Computed values

Sc$_6$WO$_{12}$ (R-3), +1.8% shear strain between [1-100] and [0001] / hybrid DFT (HSE06) / minimum optical phonon frequency ω$_{min}$ at the Γ point (imaginary modes negative) 131.0 1/cm
NaCeS$_2$ (R-3m) / HSE03 / maximum local spin moment 0.981 μB
La$_3$Ga$_2$ (I4/mmm) / MACE-MPA-0 (machine-learned potential) (remark: doubtful: it relaxed to a cell whose proportions differ from the given one's by over 8%) / formation energy -0.5 eV atom⁻¹
Sr$_2$Ca$_2$Sb$_2$S (I4/mmm) / DFT (PBEsol) / atomic volume 32 Å^3/atom
alpha-cristobalite silica, +2% biaxial strain in the (110) plane, other dimensions held / DD-r²SCANH / theoretical smallest direct gap 10.46 eV; vs expt.: unstrained SiO2 (P42/mnm): optical gap = 8.75 eV (single crystal, 290 K, optical absorption threshold)
Ru$_3$Al$_5$ (Cmm2) / PBEsol+DMFT / long-time d-shell moment in the paramagnet (maximum over sites) 0.094 μB / max. instantaneous d moment 1.463 μB / quasiparticle mass enhancement 1.121
CrNi$_2$ (P6$_3$/mmc) / hybrid DFT (HSE06) (remark: doubtful: the cell isn't fully relaxed) / magnetic moment per atom 1.7 μB/atom
Co$_3$NiFe$_4$ (Im-3m) / MEAM (force field) / minimum optical phonon frequency ω$_{min}$ at the Γ point (imaginary modes negative) 62.34 1/cm